First-principles data

## Nd-Nb-Al compound NdNb2Al4 [I4/mmm, tetragonal]
PBEsol results
mass per unit volume: 5.638 g cm⁻³

## Ir-Ni compound Ir3Ni5 [Cmmm, orthorhombic]
PBEsol results
density of states within about 0.2 eV of the Fermi energy: 1.421 states/eV per atom

## Ta3MoN2 (tantalum molybdenum nitride) [P-3m1, trigonal], ordered P-3m1 structure with 25% unlike-atom pairs
revTPSS results
density of states within about 0.4 eV of the Fermi energy: 0.531 states/eV per atom

## Co-Pt compound CoPt7 [Fm-3m, cubic], biaxial ε_∥ = -1%, (001) plane
HSE06 results
spin polarization P close to the Fermi level: -12.45 %
largest single-site spin moment (m_max): 2.514 μB

## Chevrel-phase Mo3S4, under an applied pressure of 9 GPa
r2SCAN results
length of lattice vector a: 8.957 Å
c-axis lattice parameter: 10.60 Å
mass per unit volume: 5.630 g cm⁻³
average nearest-neighbor distance ⟨d_NN⟩: 2.370 Å
shortest S–X distance (X in the first shell): 2.362 Å
longest center-to-vertex distance in the S coordination polyhedron: 2.453 Å
lab value: Mo3S4 (R-3) at ambient pressure: a = 9.2, c = 10.88 Å (diffraction); Mo3S4 (R-3) at ambient pressure: density 5.2 g/cm³ (X-ray density from lattice parameters)

## Lu2Ni2O7 (lutetium nickel oxide) [Fd-3m, cubic]
PBEsol results
theoretical lowest direct band-gap energy E_dir: 0.760 eV

## AlTeF [P-1]
PET-MAD-S 1.6+D3(BJ) (machine-learned potential) results
modulus of rigidity (Hill average): 13.83 GPa
modulus of elasticity (Hill average): 34.41 GPa
Voigt-Reuss-Hill Poisson ratio ν_VRH: 0.244

## Ca2HgO3 (calcium mercury oxide) [P-3m1, trigonal]
MACE-MPA-0 (machine-learned potential) results
cell volume per atom: 14.5 A^3/atom